DFT results

formula; system; method; remark; E_vac − E_VBM [eV]; measured
(001) NaCl-type SeSn surface; film thickness 12.0 Å; r2SCAN; -; 4.34; SeSn (orthorhombic (GeS-type, Pnma)): ionisation energy = 4.92 eV ((100) face, XPS secondary cut-off)
BiGeScTe4; neutral antisite bismuth on the scandium sublattice (Bi_Sc) in a sheet, periodic cell with 28 atoms; LDA; doubtful; 5.88; -